Computed values

HfSeO5 in No. 62 was studied in WC, where its theoretical band gap equals 2.58 eV. CaMgAsI in Pmm2 (+3% biaxial strain in the (001) plane) was studied in AM05, where its energy relative to the unstrained cell equals 5.559 meV/atom and its mean in-plane stress, positive in tension equals 0.809 GPa. hexagonal close-packed vanadium was studied in LDA+SOC, where its density of states within about 0.2 eV of the Fermi level equals 1.805 states/eV per atom. MoWS2Se2 in No. 187 (-3.6% (0001) biaxial strain) was studied in GFN1-xTB (tight binding) (remark: doubtful: it relaxed to a cell whose proportions differ from the given one's by over 8%), where its theoretical band gap equals 1.16 eV. When MoWS2Se2 (alloy, P63/mmc) is measured, the optical gap is 1.74 eV (nanostructure, UV-Vis absorbance). Within GGA-PBE, Sc2LaS4I in No. 123 is found to have a theoretical band gap of 0.76 eV. Within r2SCAN+rVV10, AlNiCu2 in No. 225 (same cell size and shape as Cu2NiSn) is found to have a net magnetic moment of 0.00 μB per atom. titanium nitride (+3% shear, axes [001] and [110]) was studied in LDA (VWN), where its density of states within about 0.2 eV of the Fermi level equals 0.424 states/eV per atom and its mean Fermi velocity equals 6.967 10⁵ m/s. Within PET-OMat-S (machine-learned potential), FeBi2AlO6 in No. 12 is found to have a bulk modulus of 119 GPa. Within LDA, Zr2PbCaO6 in No. 25 is found to have a theoretical band gap of 3.29 eV. Nb2TiWO8 in No. 6 (-1% [001] uniaxial strain) was studied in GGA-PBEsol, where its volume equals 11.2 Å³ per atom. GaAlSc2SiO8 in No. 8 was studied in PET-MAD-S 1.6 (machine-learned potential), where its volume equals 10.4 Å³ per atom. Within GGA-PBEsol, NiZrGe2 in No. 31 (-1% (010) biaxial strain) is found to have a lattice constant a of 3.866 Å, a lattice constant b of 6.020 Å, a lattice constant c of 5.375 Å, a density of 7.837 g/cm³, a mean distance to the nearest neighbour of 2.464 Å and a shortest distance from Zr to its first shell of neighbours of 2.672 Å. Within PBE+U, CuFeHf2O6 in R3 is found to have a net magnetic moment of 0.50 μB per atom. Zr4Si3Ge in No. 10 (same cell size and shape as Ti4Si3Ge) was studied in TPSS, where its density of states within about 0.2 eV of the Fermi level equals 0.349 states/eV per atom. V3Ti4N7 in No. 12 (+2% [100] uniaxial strain) was studied in PET-OMAD-S (machine-learned potential), where its energy relative to the unstrained cell equals 3.333 meV/atom and its uniaxial stress, positive in tension equals 6.040 GPa. A free-standing 2D crystal of niobium ditelluride was studied in LDA, where its density of states within about 0.2 eV of the Fermi level equals 1.115 states/eV per atom and its mean in-plane Young's modulus of the sheet equals 50.15 N/m. Within SCAN, B2 AlIr in No. 221 is found to have a volume of 13.1 Å³ per atom. CuPt-ordered In2AsSb in No. 160 (+3.6% shear, axes [1-100] and [11-20]) was studied in GGA-PBE, where its energy relative to the unstrained cell equals 2.786 meV/atom and its shear stress equals 0.789 GPa. Within LDA, ScPb2NbO6 in Amm2 (+2% biaxial strain in the (100) plane, other dimensions held) is found to have a theoretical band gap of 2.79 eV. When unstrained ScPb2NbO6 (alloy, Pm-3m) is measured, the band gap is 3.2 eV (optical absorption edge). Within PBE+D3(BJ), MoVS2Se2 in No. 187 is found to have a density of states within about 0.2 eV of the Fermi level of 0.240 states/eV per atom, a spin polarisation near the Fermi level of -6.80 % and a largest spin moment on one atom of 0.791 μB. CdPbTe2 in No. 156 was studied in LDA, where its mean electron effective mass equals 0.29 electron masses. ZrCl4 in P2/c (at 6 GPa) was studied in PBE+D3(BJ), where its volume equals 21.9 Å³ per atom. Experimentally, ZrCl4 (P2/c) at ambient pressure has a volume of 27.82 Å³/atom (diffraction). RuTiO4 in No. 14 (pressure: 5 GPa) was studied in GGA-PBE, where its density of states within about 0.4 eV of the Fermi level equals 0.629 states/eV per atom, its spin polarisation near the Fermi level equals -14.88 % and its largest spin moment on one atom equals 0.309 μB. Within LDA, CuO in Fm-3m is found to have a volume of 8.9 Å³ per atom. As measured, CuO (C2/c) has a volume of 9.85 Å³/atom (diffraction). Within GGA-PBEsol, Ge9C in Cm is found to have a formation energy of 0.21 eV per atom. Within PBE+U, Cu3MnNa4F12 in No. 229 is found to have a volume of 13.3 Å³ per atom. Within r²SCAN, Hf3ZrMoWN6 in R3 (+1.2% biaxial strain in the (0001) plane) is found to have a lattice constant a of 5.279 Å, a lattice constant c of 17.22 Å, a density of 11.88 g/cm³, a mean distance to the nearest neighbour of 2.240 Å, a shortest distance from W to its first shell of neighbours of 2.209 Å and a longest distance from W to its first shell of neighbours of 2.259 Å. Within PET-OMAD-S (machine-learned potential), Al6Mn in No. 63 (+0.75% (001) biaxial strain) is found to have a volume of 15.1 Å³ per atom. Within HSE06@PBE, tin dioxide in No. 181 is found to have a theoretical smallest direct gap of 3.756 eV. As measured, SnO2 (P42/mnm) has a band gap of 3.6 eV (n-type). MoIr in R-3m (+3% biaxial strain in the (0001) plane) was studied in GGA-PBE, where its density of states within about 0.2 eV of the Fermi level equals 0.868 states/eV per atom, its mean Fermi velocity equals 5.904 10⁵ m/s, its energy relative to the unstrained cell equals 48.73 meV/atom and its mean in-plane stress, positive in tension equals 16.45 GPa. Within SCAN, Ta2CaSrO6 in No. 123 is found to have a theoretical band gap of 0.00 eV. Within PET-OMat-S (machine-learned potential), Sc2MnAlO6 in P4/mmm is found to have a lowest optical phonon at the zone centre (negative if imaginary) of -262.5 cm⁻¹.